{"formula": "ZrWMo2S8", "sg": "Pmm2, #25", "case": "under uniaxial strain of -1% in the [100] direction", "xc": "optB88-vdW", "atomic volume [Å3/atom]": 19}
{"formula": "tin dioxide (SnO2)", "case": "2D slab", "xc": "GGA-PBEsol", "electron affinity χ [eV]": 5.6}
{"formula": "In4TeSeS2", "sg": "P3m1", "xc": "LDA", "min. optical phonon freq. at Γ (imag. as negative) [cm^-1]": 22.93}
{"formula": "Ga3TeS2", "case": "sheet, +1.5% uniaxial strain in its plane, at right angles to a shortest lattice vector", "xc": "GGA-PBE", "ionisation energy [eV]": 5.6}
{"formula": "potassium bromide (KBr)", "sg": "Fm-3m, #225", "case": "keeping the KCl lattice", "xc": "WC", "electron effective mass m* [m₀]": 0.35, "measured": "unstrained KBr (Fm-3m): electron mass = 0.7 m_e (polaron mass, cyclotron resonance)"}
{"formula": "CaMg2Bi2", "sg": "P-3m1, #164", "case": "biaxial ε_∥ = +0.5%, (0001) plane", "xc": "r²SCAN", "remark": "without LO-TO splitting", "highest optical phonon frequency at Γ [cm^-1]": 240}
{"formula": "ordered Ga1.5Al0.5O3", "sg": "Cm, #8", "case": "uniaxial ε_[001] = +2%, ε_⊥ = 0", "xc": "GGA-PBEsol", "theoretical VBM–CBM gap [eV]": 2.5, "measured": "Ga1.5Al0.5O3 (alloy, monoclinic beta, C2/m): band gap = 5.15 eV (film, XPS energy loss onset)"}
{"formula": "CdZnIn4O8", "sg": "F-43m, #216", "xc": "GGA-PBEsol", "shear modulus (VRH average) [GPa]": 50.53, "E_VRH [GPa]": 135.8, "stiffness matrix element C11 [GPa]": 193.8, "stiffness matrix element C12 [GPa]": 119.9, "stiffness matrix element C44 [GPa]": 62.29}
{"formula": "VSnS3Se", "sg": "P3m1, #156", "xc": "LDA", "atomic volume [Å3/atom]": 19}
{"formula": "Li8CoS6", "sg": "P6_3cm, #185", "xc": "GGA-PBE", "density ρ [g/cm^3]": 1.908, "average distance from each atom to its closest neighbor [Å]": 2.354, "unit-cell parameter a [Å]": 6.794, "length of lattice vector c [Å]": 13.36, "S-site bond distance averaged over the first neighbor shell [Å]": 2.432}
{"formula": "InB3N4", "sg": "P-6m2, #187", "xc": "r²SCAN+rVV10", "remark": "doubtful: it includes the strain energy of another functional's geometry", "formation energy [eV per atom]": 0.7}
{"formula": "GaAlAsSb", "sg": "P3m1, #156", "xc": "GGA-PBEsol", "shear modulus (VRH average) [GPa]": 34.04, "E_VRH [GPa]": 86.02, "stiffness matrix element C11 [GPa]": 111.8, "stiffness matrix element C12 [GPa]": 40.69, "stiffness matrix element C13 [GPa]": 28.17}